Calculated properties

Sn6SiO8 (F-43m); HSE06; average volume per atom: 18.6 Å³ per atom [expt.: Sn6SiO8 (P63mc): volume 18.77 Å³/atom (diffraction)]
Zr2MoIn intermetallic (#225), (110) slab; r²SCAN (remark: on (110), next to Mo and Zr); E_FS(NH3 dissociation, adjacent fragments, r²SCAN): -2.75 eV